Computed values

## cubic Cl2 Hg3 Te2 (I213)
SCAN results
calculated smallest direct gap: 2.201 eV
experiment: smallest direct gap = 2.82 eV (295 K, absorption edge)

## rhombohedral As1 Cd1 I1 Sr1 (R-3m), (0001) plane strained biaxially by +2%, remaining dimensions unchanged
CAM-B3LYP results
remark: doubtful: the k-mesh, or the interpolation on it, may be too coarse
calculated smallest direct gap: 4.120 eV

## monoclinic Ag1 Se4 Sr2 Y1 (P2/m), P = 2 GPa
DFT-HSE06 results
calculated smallest direct gap: 2.101 eV

## tetragonal Ba1 Ca2 O1 P2 Sr1 (I4mm), ε_[001] = +0.5%, uniaxial
HISS results
calculated smallest direct gap: 1.780 eV
energy relative to the unstrained cell: 0.165 meV/atom
uniaxial stress, positive in tension: 0.428 GPa

## cubic Os2 Si1 Ti1 (Fm-3m)
HISS results
remark: doubtful
calculated smallest direct gap: 1.746 eV

## CdBr2 (P3m1)
DD-r2SCANH results
calculated smallest direct gap: 5.263 eV
experiment: CdBr2 (R-3m): band gap = 4.5 eV

## Ca3NBi (P63/mmc), on the lattice of Ca3NSb
r2SCAN50 results
calculated smallest direct gap: 3.046 eV

## ScGa2AlN4 (I-4)
DFT-HSE06 results
calculated smallest direct gap: 4.454 eV

## Si3GeO8 (Pmmm)
mBJ results
calculated smallest direct gap: 5.794 eV

## orthorhombic As1 B3 N2 (C222)
DFT-PBEsol results
calculated smallest direct gap: 0.454 eV

## Mg2ZnAs2 (P3m1)
DFT (LDA) results
calculated smallest direct gap: 0.501 eV

## Al6PAs2Sb3 (P3m1), +1.5% biaxial strain in the (0001) plane
DFT-r2SCAN results
calculated smallest direct gap: 0.639 eV